Calculated properties

DFT (r2SCAN) predicts that Sr2Pd6AlSi [C2/m] has a quadrupole coupling size (Al) of 17.3 MHz, a highest NQR line (Al) of 5.17 MHz, a field gradient Vzz (Si) of -4.74 ×10²¹ V/m² and a field gradient's asymmetry (Si) of 0.08.

r²SCAN+rVV10 gives C8H12NNaO10 [P-1] a quadrupole coupling size (N) of 1.22 MHz and a highest NQR line (N) of 0.996 MHz.

DFT (r2SCAN) predicts that Sc4RuPd2In [R-3m] has a quadrupole coupling size (Pd) of 20.9 MHz, a highest NQR line (Pd) of 6.27 MHz, a field gradient Vzz (In) of -0.98 ×10²¹ V/m², a field gradient's asymmetry (In) of 0.00, a quadrupole coupling size (In) of 18.3 MHz and a highest NQR line (In) of 3.05 MHz.

DFT (r2SCAN) gives La2Cu4Zn3In [P-4m2] a quadrupole coupling size (In) of 82.6 MHz and a highest NQR line (In) of 13.8 MHz.

DFT (r2SCAN) gives Zr2AlN MAX phase a quadrupole coupling size (Al) of 17.4 MHz, a highest NQR line (Al) of 5.21 MHz, a field gradient Vzz (N) of -0.14 ×10²¹ V/m², a field gradient's asymmetry (N) of 0.00, a quadrupole coupling size (N) of 0.067 MHz and a highest NQR line (N) of 0.050 MHz.

DFT (r2SCAN) predicts that MnCo2 [P-3m1] has a quadrupole coupling size (Co) of 15.5 MHz and a highest NQR line (Co) of 3.32 MHz.

r²SCAN+rVV10 predicts that MnHfSe4 [P2/m] has a quadrupole coupling size (Hf) of 342 MHz and a highest NQR line (Hf) of 66.9 MHz.

DFT (r2SCAN) gives CaNiAs [P-6m2] a quadrupole coupling size (Ni) of 7.30 MHz, a highest NQR line (Ni) of 3.65 MHz, a field gradient Vzz (As) of 1.50 ×10²¹ V/m², a field gradient's asymmetry (As) of 0.00, a quadrupole coupling size (As) of 11.2 MHz and a highest NQR line (As) of 5.62 MHz.

DFT (r2SCAN) predicts that HfTiTaNb [P4mm] has a quadrupole coupling size (Ti) of 2.50 MHz, a highest NQR line (Ti) of 0.536 MHz, a field gradient Vzz (Ta) of 3.69 ×10²¹ V/m², a field gradient's asymmetry (Ta) of 0.00, a quadrupole coupling size (Ta) of 283 MHz and a highest NQR line (Ta) of 60.6 MHz.

DFT (r2SCAN) gives BaNiAuP [P4/nmm] a quadrupole coupling size (Ni) of 2.31 MHz, a highest NQR line (Ni) of 1.16 MHz, a field gradient Vzz (P) of 0.49 ×10²¹ V/m² and a field gradient's asymmetry (P) of 0.00.

DFT (r2SCAN) gives LaIn6Bi [Cmmm] a quadrupole coupling size (Bi) of 360 MHz and a highest NQR line (Bi) of 56.3 MHz.

DFT (r2SCAN) predicts that K3NaZr2O6 [C2/m] has a quadrupole coupling size (Zr) of 17.3 MHz and a highest NQR line (Zr) of 5.19 MHz.

DFT (r2SCAN) predicts that Au6Ga2Al [P-62m] has a quadrupole coupling size (Al) of 3.26 MHz and a highest NQR line (Al) of 0.978 MHz.

r²SCAN+U predicts that Rb2ScPu3O12 [C2/m] has a quadrupole coupling size (Sc) of 12.4 MHz and a highest NQR line (Sc) of 2.58 MHz.

DFT (r2SCAN) predicts that CaLa2Pt4Ge3 [P-4m2] has a quadrupole coupling size (La) of 34.7 MHz and a highest NQR line (La) of 7.13 MHz.

r²SCAN+rVV10 gives Ca2N [P-3m1] a quadrupole coupling size (N) of 0.649 MHz and a highest NQR line (N) of 0.487 MHz.

Experimentally, CaCrO4 (I41/amd) has a quadrupole coupling of 4.55 MHz (for Cr, for ⁵³Cr, at 295 K, by nuclear magnetic resonance). DFT (r2SCAN) gives scheelite calcium chromate a quadrupole coupling size (Cr) of 10.5 MHz, a highest NQR line (Cr) of 5.23 MHz, a field gradient Vzz (O) of 4.09 ×10²¹ V/m², a field gradient's asymmetry (O) of 0.34, a quadrupole coupling size (O) of 2.53 MHz and a highest NQR line (O) of 0.743 MHz.

DFT (r2SCAN) gives Ca2Pt3InAl4 [P-4m2] a quadrupole coupling size (In) of 108 MHz and a highest NQR line (In) of 18.0 MHz.

r²SCAN+rVV10 gives SrCaBr4 [P2/m] a quadrupole coupling size (Ca) of 1.14 MHz and a highest NQR line (Ca) of 0.243 MHz.

r²SCAN+rVV10 predicts that NaCuScTe3 [P21/m] has a quadrupole coupling size (Cu) of 13.4 MHz, a highest NQR line (Cu) of 7.28 MHz, a field gradient Vzz (Sc) of -1.48 ×10²¹ V/m², a field gradient's asymmetry (Sc) of 0.48, a quadrupole coupling size (Sc) of 7.86 MHz and a highest NQR line (Sc) of 1.64 MHz.

r²SCAN+rVV10 predicts that Cs2CoCrS4 [Fddd] has a quadrupole coupling size (Co) of 71.9 MHz, a highest NQR line (Co) of 14.4 MHz, a field gradient Vzz (Cr) of 1.90 ×10²¹ V/m², a field gradient's asymmetry (Cr) of 0.79, a quadrupole coupling size (Cr) of 6.87 MHz and a highest NQR line (Cr) of 3.77 MHz.

DFT (r2SCAN) gives Y5Ni2Sb [I4/mcm] a quadrupole coupling size (Sb) of 11.2 MHz and a highest NQR line (Sb) of 3.35 MHz.

r²SCAN+U gives Ca3Ti2Si3O12 [Ia-3d] a quadrupole coupling size (O) of 3.45 MHz and a highest NQR line (O) of 1.01 MHz.

DFT (r2SCAN) gives Sc8CP3S3 [R-3m] a quadrupole coupling size (S) of 1.33 MHz and a highest NQR line (S) of 0.667 MHz.